1. ScInN2 (C2/m), +2.25% biaxial strain in the (001) plane: MACE-MPA-0 (machine-learned potential) volume 12.6 Å^3/atom
2. PbAg2AsI (P3m1), -1.5% (0001) biaxial strain: MACE-MPA-0 (machine-learned potential) volume 29.1 Å^3/atom
3. Sn3C5 (P-43m): GGA-PBEsol volume 12.8 Å^3/atom
4. Ga2ScYO6 (P21/c): GGA-PBEsol volume 11.7 Å^3/atom
5. tetragonal CsO2 (I4/mmm), at 2 GPa: GGA-PBE volume 22.3 Å^3/atom [experimental value: CsO2 (I4/mmm) at ambient pressure: volume = 24.55 Å³/atom (diffraction)]
6. SnHfO4 (P-4m2), at a pressure of 20 GPa: PET-OMAD-S (machine-learned potential) volume 10.2 Å^3/atom
7. NbFeS4 (P-6m2), non-spin-polarized: PBE+D3(BJ) volume 16.9 Å^3/atom
8. 3R-tantalum disulphide: PBE+D3(BJ) volume 18.7 Å^3/atom [experimental value: TaS2 (Fmm2): volume = 35.06 Å³/atom (diffraction)]
9. ordered GaP0.25As0.75 (Pmm2): GGA-PBE volume 23.3 Å^3/atom
10. Zr5SiN8 (F-43m): PET-OMat-S (machine-learned potential) volume 12.9 Å^3/atom
11. ditantalum pentoxide (Cmmm): DFT-LDA volume 13.6 Å^3/atom [experimental value: Ta2O5 (Pmmm): volume = 12.73 Å³/atom (diffraction)]
12. rock-salt argentous fluoride, -2.4% [001] uniaxial strain: DFT-LDA volume 13.7 Å^3/atom [experimental value: unstrained AgF (Fm-3m): volume = 14.89 Å³/atom (diffraction)]